Simulation summary

ordered W0.5Mo0.5STe in #156, V_Mo[0] defect, 24 atoms per supercell, pure elements as reference by SevenNet-0+D3(BJ) (machine-learned potential) → defect formation enthalpy ΔHf 2.93 eV
CsSbO3 in #221, Sn_Sb defect, with 25% tin by PBEsol → calculated energy gap between occupied and unoccupied states 0.000 eV
SnSSe in #186, two-dimensional (2D) nanosheet, layer count 1 by PBE+D3(BJ) → mean distance to the closest neighbouring atom 2.640 angstrom, thickness between the outermost atoms 3.086 angstrom, a 3.742 angstrom
W2Mo in #65, (1 0 0) facet, 9.0 Å thick film by EAM (force field) → specific surface energy 2.43 J/m^2
platinum ditelluride (PtTe2) in #164 by PET-MAD-S 1.6 (machine-learned potential) (remark: doubtful: it relaxed to a cell whose proportions differ from the given one's by over 8%) → formation energy -0.46 eV/atom [experiment: formation enthalpy -81 kJ/mol (powder, 298.15 K, calorimetry)]
Al2PAs in R3m, neutral Al-on-P antisite, under +1% of biaxial strain in the (0001) plane ({111} on the underlying cubic axes), 64-atom cell, from the pure elements by SevenNet-0 (machine-learned potential) → defect formation enthalpy ΔHf 2.72 eV
HfTaC2 in #166, Cl_C defect, with 7.14% chlorine by LDA → DOS near EF (about ±0.4 eV) 0.246 states/eV per atom
In2GaSe2S in #8 by PBEsol+D3 → calculated band gap 0.57 eV
ordered Sc0.5Ga0.5N in #156, (11-20) facet, 6.7 Å thick film by PBE → mean distance to the closest neighbouring atom 1.956 angstrom, slab thickness between the outermost nuclei 5.320 angstrom, shortest interatomic distance d_min 1.871 angstrom
ordered Sn0.2Ge0.1Si0.7 in #44, V_Si[0] defect (site 4 of 7), 30-atom simulation cell by r2SCAN → calculated energy gap between occupied and unoccupied states 0.000 eV
SrRh2 in #227, V_Sr[0] defect, 24-atom simulation cell by PBEsol → DOS near EF (about ±0.4 eV) 1.343 states/eV per atom
ordered Zr0.5Ti0.5Se1.5S0.5 in #38 by MACE-MPA-0 (machine-learned potential) → K0 60 GPa